CrNi4GeO8 (No. 216) by PBE+U → largest spin moment on one atom 1.820 μB
VCr2AlO6 (R3) by GGA-PBE (remark: not the ground state) → largest spin moment on one atom 2.437 μB
AlFeBi2O6 (No. 148) by HSE → largest spin moment on one atom 4.214 μB
orthorhombic CrVO4 (Cmcm), -1.5% uniaxial strain along [001] by PW91 → largest spin moment on one atom 2.902 μB [experiment: unstrained CrVO4 (Cmcm): ordered moment 2.1 μB (powder, for Cr, 4.2 K, low-resolution neutron diffraction)]
CoBi2VO6 (C2/c) by r²SCAN → largest spin moment on one atom 2.660 μB
NiMnF4 (No. 65) by LAK (remark: not the ground state) → largest spin moment on one atom 4.626 μB
Mn3CuO2F6 (No. 14) by PBE+U → largest spin moment on one atom 4.430 μB
VLuO3 (No. 221) by HSE (remark: doubtful) → largest spin moment on one atom 1.366 μB [experiment: VLuO3 (distorted perovskite, Pnma): ordered moment 1.18 μB (for V, 4.2 K, neutron diffraction)]
Ba2TiRuO6 (Amm2) by WC (remark: doubtful) → largest spin moment on one atom 0.400 μB
NaMnH3 (Pm-3m) by HSE (remark: not the ground state) → largest spin moment on one atom 4.194 μB
FeCrO3 (No. 148), +2.4% uniaxial strain parallel to [0001] by WC → largest spin moment on one atom 3.696 μB
Rh2VAs12 (No. 15) by GGA-PBE → largest spin moment on one atom 0.000 μB
CrLaSi2O7 (No. 67) by r²SCAN → largest spin moment on one atom 2.830 μB
cubic VBaO3 by GGA-PBE (remark: doubtful) → largest spin moment on one atom 0.229 μB
FeVB (No. 189) by revPBE (remark: doubtful) → largest spin moment on one atom 0.478 μB
AlFeLa2O6 (No. 123) by GGA-PBEsol (remark: doubtful) → largest spin moment on one atom 2.067 μB
BaSrRu2O6 (Imm2), +2% biaxial strain in the (001) plane, other dimensions held by HSE → largest spin moment on one atom 1.138 μB
Fe2Rb3O4 (No. 43) by r²SCAN → largest spin moment on one atom 3.940 μB
Cr4AlCuS8 (No. 216) by GGA-PBEsol → largest spin moment on one atom 2.839 μB [experiment: ordered moment 2.2 μB (for Cr, 2 K, powder neutron diffraction)]
CoNiBr4, sheet, +0.75% biaxial strain in its plane by GGA-PBE → largest spin moment on one atom 2.416 μB, energy relative to the unstrained cell 0.667 meV/atom, mean in-plane stress, positive in tension 0.390 N/m
MnSnSr2O6 (No. 123) by GGA-PBEsol (remark: not the ground state) → largest spin moment on one atom 2.768 μB
A-Gd2O3, +2.4% strain along [0001], no Poisson relaxation by DFT-LDA → largest spin moment on one atom 6.879 μB
Bi2Co4O9 (Pbam) by PBE+U → largest spin moment on one atom 2.900 μB
LiSbCr4O8 (No. 44) by r²SCAN → largest spin moment on one atom 2.810 μB
FeI2, sheet by HSE → largest spin moment on one atom 3.610 μB
MgFeCr4O8 (Imm2) by PBE+U → largest spin moment on one atom 3.710 μB
Pd14Co6Sb7 (No. 148) by GGA-PBE → largest spin moment on one atom 1.200 μB
PtVS2Se2 (No. 6) by PBE+D3(BJ) → largest spin moment on one atom 1.054 μB
BaSr4Mn5O15 (R-3m) by r²SCAN → largest spin moment on one atom 2.920 μB
NiPd (No. 187), collinear AFM, moments changing sign from one (10-10) plane to the next by GGA-PBE → largest spin moment on one atom 0.630 μB, energy relative to the ferromagnetic start 73.23 meV per Ni atom
ZrNiF6 (No. 225) by MS2 → largest spin moment on one atom 1.788 μB
FeCl2 (No. 12), +1.5% uniaxial strain parallel to [010] by WC (remark: not the ground state) → largest spin moment on one atom 3.469 μB [experiment: unstrained FeCl2 (R-3m): ordered moment 4.2 μB (for Fe, 4.2 K)]